tetragonal Tl2FeGeTe4 (I-42m) was studied in DFT-PBEsol, where its volume equals 29 Å³ per atom. orthorhombic ordered Cs0.5Rb0.5O (Imm2) was studied in RPBE, where its volume equals 27 Å³ per atom. fluorite CdF2 was studied in DFT-PBE, where its volume equals 14 Å³ per atom. Experiment gives it a volume of 13.03 Å³/atom (diffraction). Within PET-MAD-S 1.6 (machine-learned potential), tetragonal ZrSi2N4 (I-42d) is found to have a volume of 10 Å³ per atom. rhombohedral AlH3 (aluminum hydride) (R-3c) was studied in DFT-PBE, where its volume equals 9 Å³ per atom. When AlH3 (Pnnm) is measured, the volume is 9.52 Å³/atom (293 K, diffraction). galena (PbS) (Fm-3m) was studied in DFT-PBE, where its volume equals 27 Å³ per atom. Experimentally, it has a volume of 25.91 Å³/atom (150 K, diffraction). orthorhombic CrFeB2 (chromium iron boride) (Pmc21) was studied in PET-OMat-S (machine-learned potential), where its volume equals 8 Å³ per atom. Within EAM (force field), rhombohedral AgCuAl intermetallic (R3m) is found to have a volume of 15 Å³ per atom. Within EAM (force field), monoclinic Co3Al4 intermetallic (Cm) is found to have a volume of 14 Å³ per atom. monoclinic Ga4Al4N2As5P (Cm) was studied in DFT-PBE, where its volume equals 19 Å³ per atom. Within DFT-PBEsol, monoclinic SnSiGe2O8 (C2) is found to have a volume of 15 Å³ per atom. FeNiB2 (Amm2) was studied in DFT-PBEsol, where its volume equals 8 Å³ per atom. Within PET-OMAD-S (machine-learned potential), Ta3N5 (Cmcm) is found to have a volume of 13 Å³ per atom. Experimentally, it has a volume of 12.73 Å³/atom (diffraction). Within PET-OMAD-S (machine-learned potential), V2Cl (C222) is found to have a volume of 14 Å³ per atom. tetragonal In2BP2As (I-4m2) was studied in PET-MAD-S 1.6 (machine-learned potential), where its volume equals 21 Å³ per atom. Within MACE-MPA-0 (machine-learned potential), rhombohedral InGaSbAs (R3m) is found to have a volume of 30 Å³ per atom.